First-principles data

compound, space group, case, functional, remark, theoretical smallest direct gap [eV], measured
WSeTe, P63mc, -1% strain applied along the [11-20] axis, HSE06@PBE, -, 1.929, -
theta-Al2O3, -, at 10 gigapascals, HSE06@PBE, -, 7.170, "Al2O3 (α, corundum, R-3c) at ambient pressure: band gap 8.75 eV"
WSSe, -, two-dimensional crystal, PBE0@PBE, -, 2.907, -
ordered In0.25Al0.75Sb, Amm2, +2% strain applied along the [001] axis, GGA-PBE, -, 0.575, -
Pb2TiSnO6, Fm-3m, +2% uniaxial strain along [110], revPBE, -, 2.462, -
rutile SnO2, -, -, PBE0@PBE, -, 3.413, band gap 3.6 eV (tetragonal)
ordered CdS0.2Te0.8, R3m, at the lattice parameters of Hg5STe4, GGA-PBEsol, -, 0.316, -
ordered W0.75Mo0.25SSe, Cm, "[001], [010] shear strain component = +1.5%", GFN1-xTB (tight binding), -, 1.574, -
rock-salt LiBr, Fm-3m, -, r²SCAN, -, 5.876, band gap 7.6 eV (NaCl structure)
FeSi-type OsSi, P213, -2% biaxial strain in the (111) plane, r²SCAN, -, 0.646, "unstrained OsSi (cubic, P213): band gap 0.34 eV"
ordered RuGe0.75Si0.25, R3, (0001) in-plane biaxial strain of -1%, rev-vdW-DF2, doubtful: the gap is so narrow that the bands may be crossed or inverted, 0.247, -
ordered GeS0.25Se0.75, Pm, at 3 gigapascals, GLLB-SC, -, 1.321, -
TiO2, P3221, -, mBJ, -, 4.416, "TiO2 (anatase, I41/amd): smallest direct gap 3.5 eV"
TlGaF4, I-4m2, -, GW (G₀W₀@PBE), -, 7.114, -
BaSeTe, Cc, -, HSE06@PBE, -, 1.145, -
ordered ZnS0.5Se0.5, P3m1, (0001) in-plane biaxial strain of +2%, RPBE, -, 1.365, -
ordered Ga0.5Al0.5N, P3m1, +2% strain applied along the [0001] axis, GGA-PBE, -, 2.656, -
NaLaZr2O6, Pmm2, at 6 gigapascals, GGA-PBE, -, 3.641, -
cubic HfO2, Fm-3m, -, GW (G₀W₀@PBE), -, 5.286, "HfO2 (monoclinic, P21/c): smallest direct gap 5.61 eV (powder, 300 K, diffuse reflectance)"
LiZnSb, P63mc, -, HSE06@PBE, -, 1.086, -
BeF2, Fm-3m, -, HSE06@PBE, -, 9.496, -
CuCo4AlSe8, F-43m, -, HSE06, -, 1.701, -
M'-YTaO4, -, (100) in-plane biaxial strain of +0.5%, HSE06@PBE, -, 6.372, unstrained YTaO4 (C2/c): band gap 5.0 eV (transmittance)
BaSb2O6, P-31m, (0001) in-plane biaxial strain of +1.6%, PBE+D3(BJ), -, 2.872, -